DFT results

crystal  space group  system  theory  remark  result  lab value
Sr3Fe2O4Cl2  I4/mmm, no. 139  -  PBEsol+SOC  -  electronic density of states near the Fermi level (within about 0.4 eV) 0.402 states/eV per atom; highest spin magnetic moment among all atomic sites 3.072 μ_B; max. abs. orbital moment on a single atom 0.045 μ_B  ordered moment = 2.82 μB (for Fe)
Mn5Al6  Immm, no. 71  -  HSE  -  electronic density of states near the Fermi level (within about 0.4 eV) 0.283 states/eV per atom; spin polarisation in the vicinity of the Fermi level -35.97 %; highest spin magnetic moment among all atomic sites 3.942 μ_B  -
C10H8Cl2F2N2Pt  P-1, no. 2  at 0.5 GPa  r2SCAN+rVV10  -  electron band mass 2.03 m₀  -
ordered Hf0.75Zr0.25O2  Cmmm, no. 65  -  GGA-PBEsol  doubtful  directionally averaged hole effective mass (harmonic mean) 0.763 m₀  -
PtGa  Pm-3m, no. 221  on the lattice of PtAl  mBEEF  -  electronic density of states near the Fermi level (within about 0.2 eV) 0.359 states/eV per atom; mean Fermi velocity ⟨vF⟩ 8.687 10⁵ m/s  -
Pd12NiSn3  P4/mmm, no. 123  -  r²SCAN  doubtful: the average over energy may be far from the value at the Fermi level itself, and can even change the other way  electronic density of states near the Fermi level (within about 0.4 eV) 0.797 states/eV per atom  -
Sr2Cu2TiSe5  C2/m, no. 12  -  PET-OMat-S (machine-learned potential)  without LO-TO splitting  top zone-centre optical mode 214 cm-1  -
Sr8TiRuO12  R-3  -  r²SCAN  -  density 5.285 g/cm^3; mean nearest-neighbour (NN) spacing 2.216 Å; unit cell dimension a 9.771 Å; c 11.88 Å; ⟨d⟩ from the Ti site to its 6 NNs 2.008 Å  -
Ag3AuZn2O8  P-1, no. 2  -  MACE-MPA-0 (machine-learned potential)  -  lowest ω_opt(Γ) (< 0 if imaginary) 80.48 cm-1  -
Cu4Sn2SeSTe4  Cm, no. 8  -  r²SCAN  -  ⟨d⟩ from the Sn site to its 4 NNs 2.715 Å  -
Pb4Mg2Se5Te  P-3m1  -1.2% biaxial strain in the (11-20) plane  r²SCAN  -  average volume per atom 27.1 Å³/atom  -
Sr2CuN2O8  C2/m, no. 12  -  r²SCAN  doubtful: two programs disagree under PBEsol  total magnetic moment per atom 0.08 Bohr magnetons per atom  -
Ti2RhAl5  C2/m  -  PET-OMat-S (machine-learned potential)  -  B0 121 GPa  -
Ti6NiAs2  P-62m, no. 189  -  PBEsol+DMFT  -  long-time d-shell moment in the paramagnet (maximum over sites) 0.182 μ_B; largest instantaneous d-electron local moment 1.653 μ_B; quasiparticle mass enhancement 1.223  -
SrB2PtO6  R-3, no. 148  -  BEEF-vdW  -  median energy of optical transitions 5.253 eV  -
Cu2Sb-type MnAlGe  P4/nmm  +0.5% uniaxial strain along [100]  TASK  -  total magnetic moment per atom 0.99 Bohr magnetons per atom  MnAlGe (P4/nmm): net moment = 0.567 μB/atom (extrapolated to 0 K, by magnetisation measurements, on a single crystal)
Ba2ZnSeO6  R-3m, no. 166  -  PET-MAD-S 1.6 (machine-learned potential)  -  lowest ω_opt(Γ) (< 0 if imaginary) 60.32 cm-1  -
Pb3Cl2Br4  P-3m1  -  r2SCAN+rVV10  -  density 5.646 g/cm^3; mean nearest-neighbour (NN) spacing 2.997 Å; unit cell dimension a 4.544 Å; c 16.65 Å; ⟨d⟩ from the Pb site to its 6 NNs 3.013 Å  -
Cr3NbHf2N6  P3m1, no. 156  -  TASK  -  total magnetic moment per atom 0.69 Bohr magnetons per atom  -
SiTe2  I4/mcm, no. 140  at 1.5 GPa  HSE  -  electronic density of states near the Fermi level (within about 0.2 eV) 0.201 states/eV per atom  -
VZrPt2S8  P3m1, no. 156  at 0.5 GPa  MVS  -  electronic density of states near the Fermi level (within about 0.4 eV) 0.259 states/eV per atom; spin polarisation in the vicinity of the Fermi level 73.13 %; highest spin magnetic moment among all atomic sites 1.287 μ_B  -
AlAsO4  Cmcm, no. 63  -  BLYP  -  electron band mass 0.41 m₀  -
NbIr2Al5  I4/mmm  -  HSE  -  E_f -0.81 eV atom⁻¹  -
Al4PNSb2  I-42m, no. 121  -  MACE-MPA-0 (machine-learned potential)  -  lowest ω_opt(Γ) (< 0 if imaginary) 57.20 cm-1  -